DFT results

With DFT-PBEsol, we obtain for tetragonal W₂RuPt (space group #123) a bulk resistivity × MFP, basal plane of 8.403 10⁻¹⁶ Ω m², a ρλ along the c-axis of 9.198 10⁻¹⁶ Ω m², a Poisson's ratio (Hill) of 0.268, an isotropic aggregate VP of 5.561 km s⁻¹, a transverse elastic wave velocity in the polycrystal of 3.132 km s⁻¹ and a Debye temperature from elastic constants of 423.0 K.

Calculations on orthorhombic Ta₆NiPt₃ (space group #38) with OFR2 (remark: doubtful: it includes the strain energy of another functional's geometry) yield an alloy formation enthalpy from the I4/mmm parent compounds Ta₃Ni₂ and Ta₃Pt₂ of 1.427 meV/atom.

Calculations on tetragonal Sn₂CuIn (space group #123) with DFT-PBEsol yield a lowest zone-centre optic mode frequency (negative when imaginary) of -43.92 cm⁻¹.

With DFT (LDA), we obtain for tetragonal magnesium boron nitride (space group #123) (remark: doubtful: the gap is so narrow that the bands may be inverted) an orientationally averaged effective hole mass (harmonic average) of 0.775 m_0.

Calculations on trigonal ZrTiSn₂C₄ (space group #156) with r²SCAN+rVV10 yield an orientationally averaged effective hole mass (harmonic average) of 0.487 m_0.

With DFT-r2SCAN, we obtain for ilmenite cadmium metastannate (space group #148) (+1.2% biaxial strain in the (10-10) plane) an elastic strain energy of 2.464 meV/atom and an average in-plane stress (tensile positive) of 2.512 GPa.

With DFT-r2SCAN, we obtain for rhombohedral B₇NAs₆ (space group #146) an a of 8.643 Å, a lattice parameter c of 8.012 Å, a mass density of 5.182 g/cm^3 and an average nearest-neighbor distance of 1.893 Å.

With optB86b-vdW, we obtain for monoclinic BiInSb₂Se₆ (space group #8) (remark: doubtful) an orientationally averaged effective hole mass (harmonic average) of 0.387 m_0.

With DFT-HSE06, we obtain for hexagonal ScZr₅ (space group #189) a calculated bandgap energy of 0.00 eV.

As measured, AgAlTe2 (I-42d) has a volume of 29.31 Å³/atom (diffraction). With PET-OMAD-S (machine-learned potential), we obtain for chalcopyrite silver aluminium telluride an average volume per atom of 30.0 Å3/atom.

Calculations on rhombohedral PtNiGe₂Si₂ (space group #166) (+2.4% uniaxial strain along [0001]) with DFT (LDA) yield a density of states within about 0.2 eV of the Fermi energy of 0.352 states/eV per atom.

Calculations on hexagonal Ni₂Si₃ (space group #194) (on the lattice of Pt2Si3) with DFT-HSE06 yield a calculated bandgap energy of 0.00 eV.

With LC-ωPBE, we obtain for monoclinic MgVO₂ (space group #12) (-1% uniaxial strain along [100]) an average volume per atom of 9.6 Å3/atom.

Calculations on triclinic Tl₄H₄TeSe₃ (space group #1) with r²SCAN+D3(BJ) yield an effective mass of electrons of 0.24 m_0.

Calculations on tetragonal CsMg₄P₃ (space group #123) with DD-r²SCANH yield a calculated lowest direct bandgap of 2.577 eV.

As measured, unstrained TeO2 (P41212) has a volume of 14.66 Å³/atom (diffraction). With r²SCAN+rVV10, we obtain for α-tellurium dioxide (+1.2% uniaxial strain along [100]) an average volume per atom of 14.5 Å3/atom.